compound, symmetry, system, method, volume [Å^3/atom], experimental value
Cu3Sn, Pm-3m, -, GGA-PBE, 15, "Cu3Sn (Cmcm): volume = 14.27 Å³/atom (293 K, diffraction)"
Nb3Sb, Pm-3n, -3.6% uniaxial strain along [001], GGA-PBE, 18, unstrained Nb3Sb (Pm-3n): volume = 18.19 Å³/atom (diffraction)
CaCN₂, No. 166, at p = 5 GPa, GGA-PBEsol, 13, CaCN2 (R-3m) at ambient pressure: volume = 14.54 Å³/atom (diffraction)
tetragonal CaSi₂, -, -, PET-OMAD-S (machine-learned potential), 20, CaSi2 (P-3m1): volume = 22.25 Å³/atom (diffraction)
hcp Zr, -, +1.2% [112̄0] uniaxial strain, PET-OMat-S (machine-learned potential), 23, unstrained Zr (P63/mmc): volume = 23.28 Å³/atom (diffraction)
GeSSe, No. 156, -1.5% [0001] uniaxial strain, DFT-LDA, 20, -
rhombohedral GeTe, -, at p = 3 GPa, SCAN, 25, GeTe (Fm-3m) at ambient pressure: volume = 27.16 Å³/atom (diffraction)
RbLiI2, P4/mmm, -, GGA-PBEsol, 40, -
Ag₃CuI₄, No. 215, -, GFN1-xTB (tight binding), 34, -
ZnHgSeTe, No. 25, -, Stillinger-Weber (force field), 28, -
body-centered cubic Na, -, at p = 8 GPa, PW91, 23, "Na (Im-3m) at ambient pressure: volume = 37.98 Å³/atom (78 K, diffraction)"
AlB2-type VB₂, No. 191, -, DFT-LDA, 8, "volume = 7.93 Å³/atom (295 K, diffraction)"
RhNaO₂, No. 166, -, GGA-PBEsol, 13, -
3R-CuLaO₂, -, -, GGA-PBEsol, 18, volume = 18.10 Å³/atom (diffraction)
cubic Laves phase Rh₂Y, -, -, r²SCAN+SOC, 18, volume = 17.56 Å³/atom (diffraction)
AlMo3, P4/mmm, -, GGA-PBE, 16, -
CuAl, P3m1, -, optB86b-vdW, 14, CuAl (C2/m): volume = 14.03 Å³/atom (diffraction)
Ti₂CN, No. 123, "superlattice, 1/1 stacking", r²SCAN, 10, -
InNaSe₂, No. 166, -, DFT-LDA, 23, volume = 23.79 Å³/atom (diffraction)
Nb₂MoN₃, No. 187, -, GGA-PBE, 11, -
Au₂Lu, No. 139, -, CHGNet 0.3.0 (machine-learned potential), 21, -
hexagonal close-packed Re, -, ε_biax = +1.5% in the (101̄0) plane, r²SCAN, 15, unstrained Re (P63/mmc): volume = 14.71 Å³/atom (diffraction)
GaBP₂, No. 115, ε_biax = -1% in the (001) plane, PET-MAD-S 1.6 (machine-learned potential), 15, -
antifluorite Na2Se, Fm-3m, +3% biaxial strain in the (001) plane, SevenNet-0 (machine-learned potential), 28, unstrained Na2Se (Fm-3m): volume = 26.31 Å³/atom (diffraction)